Formula; Space group; Case; Method; Remark; Result; experiment
ordered Hf0.75Ti0.25O2; C222; (001) biaxial strain, ε = +2%; LDA+U; doubtful; hole effective mass (harmonic mean over directions) 2.259 m0; -
Al2 Cu1 Ti1; Pmn2_1; -; DFT-PBEsol; -; E_f -0.30 eV/atom; -
Al2 Co3 Ir3; P-6m2; -; DFT-PBEsol; -; E_f -0.22 eV/atom; -
W2CoPt; Pmm2; at 8 GPa; WC; -; "density of states within about 0.2 eV of the Fermi energy 0.551 states/eV per atom; mean Fermi velocity ⟨vF⟩ 4.621 10⁵ m/s"; -
Hf3 La1 Li1 O9 Sr1; P3m1; -; DFT-PBE; doubtful; conduction-band effective mass 2.07 m0; -
rock-salt NbC; Fm-3m; -; vdW-DF-cx; -; V/N 11.3 Å³ per atom; volume = 11.16 Å³/atom (diffraction)
ordered In0.5Al0.5Sb; P-4m2; -; GW (G0W0 from LDA); -; calculated Eg 1.20 eV; -
Cu1 O2 Sn1; P4mm; -; rev-vdW-DF2; doubtful; density of states within about 0.2 eV of the Fermi energy 0.410 states/eV per atom; -